First-principles data

* TiRu2PtAl2 (Cmmm): vdW-DF3-opt2 V/N 14.0 Å³/atom
* IrSnSe4 (P-1): r2SCAN+D3(BJ) V/N 23.1 Å³/atom
* Y2AgAuTe (P-6m2), at 1.5 GPa: r2SCAN V/N 26.0 Å³/atom
* ordered Ga0.75Al0.25P (P3m1): PBEsol V/N 20.2 Å³/atom
* TiRhCu2Al8 (P422): r2SCAN V/N 15.5 Å³/atom
* PtNiSi4 (R-3m): PET-OMat-S (machine-learned potential) V/N 14.9 Å³/atom
* Mg2Cd3S3Se2 (R3m), +1.5% (0001) biaxial strain: r2SCAN V/N 26.1 Å³/atom
* InBiO2 (P63/mmc), -3.6% biaxial strain in the (11-20) plane: HSE06 V/N 16.0 Å³/atom
* HfSn2Se4Te2 (C2/m): rVV10 V/N 30.0 Å³/atom
* SnZnS2 (R3m), +0.75% (0001) biaxial strain: LDA V/N 22.9 Å³/atom
* 1T-palladium diselenide, +2% [0001] uniaxial strain: HSE06 V/N 20.6 Å³/atom [measured: unstrained PdSe2 (Pbca): volume = 21.20 Å³/atom (diffraction)]
* Zn2OS (I-42d): r2SCAN V/N 15.2 Å³/atom